rev-vdW-DF2 predicts that BaAg2Ge2 in I4/mmm has an enthalpy of formation of -0.35 eV atom⁻¹.
AM05 gives Pt3PdSi2 in C222 an enthalpy of formation of -0.75 eV atom⁻¹.
SevenNet-l3i5 (machine-learned potential) predicts that WTi5C6 in P-6m2 has an enthalpy of formation of -0.32 eV atom⁻¹.
HSE06 gives CrB3 in R-3m an enthalpy of formation of 0.00 eV atom⁻¹.
LDA gives InAl2P3 in Cc (remark: doubtful: it includes the strain energy of another functional's geometry) an enthalpy of formation of -0.47 eV atom⁻¹.
N12 gives zinc-blende BeSe in F-43m (remark: doubtful: it includes the strain energy of another functional's geometry) an enthalpy of formation of -0.68 eV atom⁻¹.
rVV10 predicts that Cu2VS4 in P-42m has an enthalpy of formation of -0.60 eV atom⁻¹.
PBEsol gives SnSi2Ge2 in Cm an enthalpy of formation of 0.07 eV atom⁻¹.
PET-OMAD-S (machine-learned potential) predicts that SrAgCuZn in R3m has an enthalpy of formation of -0.14 eV atom⁻¹.
Measurements on HfTiO4 (orthorhombic alpha-PbO2 type, disordered, Pbcn) find a formation enthalpy of -2034 kJ/mol (powder, 298 K, oxide-melt solution calorimetry with tabulated oxide enthalpies). PBEsol predicts that HfTiO4 in I-4m2 has an enthalpy of formation of -3.30 eV atom⁻¹.
r2SCAN gives CdSn2Se3 in P-3m1 an enthalpy of formation of -0.48 eV atom⁻¹.
HSE06 predicts that Cr4Zn in I4/m has an enthalpy of formation of 1.02 eV atom⁻¹.